Computed values

r2SCAN+D3(BJ) gives Y2SSe2 in R3m (on the lattice of Bi2SSe2) a C33 of 22.68 GPa, a C44 of 4.94 GPa and a Voigt-Reuss-Hill Poisson ratio ν_VRH of 0.259. rSCAN predicts that Ba2MgO6Rh in Fm-3m (remark: not the ground state; doubtful: it includes the strain energy of another functional's geometry) has an E_f of -2.24 eV/atom. r2SCAN predicts that Pt2S8SnTi in C2/m (uniaxially strained by +1.6% along [001], zero transverse strain) has an electron band mass of 0.41 m_e. MACE-MPA-0 (machine-learned potential) predicts that Cd3Hg2Se4Te in Imm2 has a bulk modulus B of 38 GPa. rev-vdW-DF2 gives Al8W in I4/mmm a near-Fermi-level density of states (DOS, window half-width ≈ 0.2 eV) of 0.492 states/eV per atom. TPSS predicts that D022-Ni3Ti has a near-Fermi-level density of states (DOS, window half-width ≈ 0.2 eV) of 0.775 states/eV per atom and an avg. Fermi velocity v_F of 2.264 10⁵ m/s. r2SCAN gives GaInO6ScTi in R3 an E_f of -2.66 eV/atom. r2SCANh gives BaOSe2Si in P212121 a calculated direct band gap of 4.099 eV. r2SCAN gives Ag2S2SiTe2Zn in Pm (remark: doubtful: the gap is so narrow that the bands may be inverted) an electron band mass of 0.17 m_e. PBEsol gives ZrPo in P63/mmc (+1.5% uniaxial strain along [1-100], other dimensions held) a near-Fermi-level density of states (DOS, window half-width ≈ 0.2 eV) of 0.343 states/eV per atom, an E_strain of 2.043 meV per atom and a stress along the uniaxial loading direction (positive for tension) of 1.769 GPa. r2SCAN predicts that MnWCr10 in P-1 has an E_f of 0.30 eV/atom. PBEsol gives CrPt4 in P-1 (-2.4% biaxial strain in the (100) plane) a near-Fermi-level density of states (DOS, window half-width ≈ 0.4 eV) of 1.170 states/eV per atom, a maximum atom-resolved spin moment of 2.043 Bohr magnetons, an E_strain of 20.94 meV per atom and an average of the two in-plane principal stresses (tension taken as positive) of -9.891 GPa. PBEsol gives CdCu2Ga2S6Zn in P1 (under biaxial strain of -1.2% in the (001) plane) a direction-averaged hole mass m_h (harmonic mean) of 0.344 m_e, an E_strain of 2.760 meV per atom and an average of the two in-plane principal stresses (tension taken as positive) of -1.920 GPa. r2SCAN+SOC gives CSiSn2 in R3m (remark: doubtful) a near-Fermi-level density of states (DOS, window half-width ≈ 0.2 eV) of 0.300 states/eV per atom. HSE06 predicts that Cs2PbSe6Sn in P1 (under biaxial strain of -1% in the (001) plane) (remark: doubtful: it relaxed to a cell whose proportions differ from the given one's by over 8%) has a calculated VBM–CBM gap of 1.41 eV. PBEsol gives MgO3Zn2 in I-4m2 (under biaxial strain of +1% in the (110) plane) a cell length a of 3.234 Å, a lattice constant c of 13.66 Å, a mass density of 4.723 g/cm³, a mean nearest-neighbour distance of 1.975 Å, a shortest Mg–X distance (X in the first shell) of 1.970 Å and a longest Mg–X distance (X = first-shell neighbor) of 1.970 Å. r2SCAN+SOC predicts that Te3Ti in P21/m has a near-Fermi-level density of states (DOS, window half-width ≈ 0.2 eV) of 0.338 states/eV per atom. v2-sregTM predicts that CaLaSe2 in P4/mmm has a near-Fermi-level density of states (DOS, window half-width ≈ 0.2 eV) of 0.353 states/eV per atom and an avg. Fermi velocity v_F of 6.920 10⁵ m/s. SCAN predicts that LaYIn2O6 in P4/mmm (remark: doubtful) has a direction-averaged hole mass m_h (harmonic mean) of 0.647 m_e. HSE06+D3 predicts that ClScSe in Pmmn has a mass density of 3.478 g/cm³, a mean nearest-neighbour distance of 2.565 Å, a cell length a of 3.749 Å, a cell parameter along the b axis of 5.354 Å, a lattice constant c of 7.583 Å and an average distance from the Se site to its 4 nearest neighbors of 2.690 Å. HSEsol predicts that MoSi2 in P4/mmm has a calculated VBM–CBM gap of 0.00 eV. PET-MAD-S 1.6+D3(BJ) (machine-learned potential) predicts that Se in R-3m (at 2 GPa) has a cell volume per atom of 24.1 Å^3/atom. As measured, Se (P21/c) at ambient pressure has a volume of 29.81 Å³/atom (299 K, diffraction). r2SCAN predicts that Zr6In2N in P4/mmm (+0.5% uniaxial strain along [110]) has an average Poisson strain of -0.185 %. BLYP gives CsInBiH in P3m1 (+1% biaxial strain in the (0001) plane) a cell volume per atom of 38.5 Å^3/atom.